First-principles data

r2SCAN+rVV10 gives Mn₂VTe₅ (space group C2) a volume per atom of 26.9 Å³/atom.

DFT-r2SCAN predicts that MnHfF₆ (space group Fm-3m) has a volume per atom of 17.3 Å³/atom.

r2SCAN+U+rVV10 predicts that BiMnF₆ (space group P-1) has a volume per atom of 12.9 Å³/atom.

DFT-r2SCAN predicts that SrNi4Si (space group P3) has a volume per atom of 16.0 Å³/atom.

r2SCAN+rVV10 predicts that LiIn₄As₃ (space group R-3m) has a volume per atom of 26.3 Å³/atom.

DFT-r2SCAN gives Y₂AgIn₂ (space group Cm) a volume per atom of 25.6 Å³/atom.

DFT-r2SCAN gives Co₃Se₄ (space group Cmmm) a volume per atom of 18.4 Å³/atom. As measured, Co3Se4 (C2/m) has a volume of 16.40 Å³/atom (diffraction).

r2SCAN+rVV10 predicts that NaGa4SnSb3 (space group P-43m) has a volume per atom of 27.2 Å³/atom.

DFT-r2SCAN gives Cs2EuO2 (space group P-1) a volume per atom of 30.0 Å³/atom.

DFT-r2SCAN predicts that Mo₂GaB₂ (space group Cmmm) (no spin) has a volume per atom of 11.1 Å³/atom.

r2SCAN+rVV10 predicts that YScTe3 (space group P2/c) has a volume per atom of 32.3 Å³/atom.

DFT-r2SCAN predicts that Na₂NiBr₄ (space group Pbam) has a volume per atom of 25.3 Å³/atom.